MgCd₂ZnS₄ (P3m1, trigonal) by PET-MAD-S 1.6 (machine-learned potential) (remark: without LO-TO splitting) => highest zone-center phonon frequency 372 cm⁻¹
Nb₂N (R-3m, rhombohedral) by LDA => theoretical band gap 0.00 eV [observed: Nb2N (hexagonal, P63/mmc): band gap = 0 eV (a metal, no gap)]
LaMgPd₂Zn (I-4m2, tetragonal) by PBEsol => density of states within about 0.2 eV of the Fermi level 0.487 states/eV per atom, Drude plasma energy (mean over directions) 4.725 eV, Drude plasma energy (in the basal plane) 4.830 eV, Drude plasma energy (along c) 4.507 eV, resistivity times mean free path, ρλ (mean over directions) 14.14 10⁻¹⁶ Ω m², resistivity times mean free path, ρλ (in the basal plane) 13.76 10⁻¹⁶ Ω m²
TiTa₂W (Immm, orthorhombic) by PBEsol => density of states within about 0.4 eV of the Fermi level 1.168 states/eV per atom, highest zone-centre vibration of the computed cell 236.5 cm⁻¹
C40 VSi₂, under biaxial strain of +1% in the (11-20) plane by r2SCAN => theoretical band gap 0.00 eV [observed: unstrained VSi2 (P6222): band gap = 0 eV (a metal, no gap)]
In₂AlPAs₂ (Cm, monoclinic) by vdW-DF3-opt2 => formation energy -0.30 eV per atom
SrP (P-6m2, hexagonal) by optB86b-vdW => volume 28.1 Å³ per atom [observed: SrP (P-62m): volume = 28.14 Å³/atom (diffraction)]
SrNiP (P-6m2), on the lattice of SrPtP by HISS => density of states within about 0.2 eV of the Fermi level 0.340 states/eV per atom, spin polarisation near the Fermi level -23.59 %
Zn₃Ag₃Al₂ (P-62m, hexagonal) by HSE06 => density of states within about 0.2 eV of the Fermi level 0.244 states/eV per atom
Y₃NiIn₂Al₃ (P-62m, hexagonal) by HSE06 => theoretical band gap 0.00 eV
Ca3SiO5 (P-43m) by r2SCAN+rVV10 => formation energy -3.25 eV per atom [observed: Ca3SiO5 (phase not stated): formation enthalpy = -688.4 kcal/mol (298 K)]
GeSe₂ (Pa-3, cubic) by HSE06 (remark: doubtful) => theoretical band gap 0.39 eV [observed: GeSe2 (amorphous): optical gap = 2.18 eV (298 K, Tauc gap)]
AgAuAs2O4 (Pm) by HSE06 => mean electron effective mass 0.68 electron masses
NbNiSn (F-43m, cubic), at 4.5 GPa by r2SCAN => density of states within about 0.2 eV of the Fermi level 1.111 states/eV per atom, mean Fermi velocity 2.468 10⁵ m/s
trigonal Se, under biaxial strain of -3% in the (0001) plane by rev-vdW-DF2 (remark: doubtful: two programs disagree under rev-vdW-DF2) => theoretical band gap 0.27 eV [observed: unstrained Se (grey (trigonal), P3121): band gap = 1.8 eV]
HfZrS₂Te₂ (P-3m1, trigonal), under biaxial strain of +1% in the (0001) plane by rVV10 => volume 27.2 Å³ per atom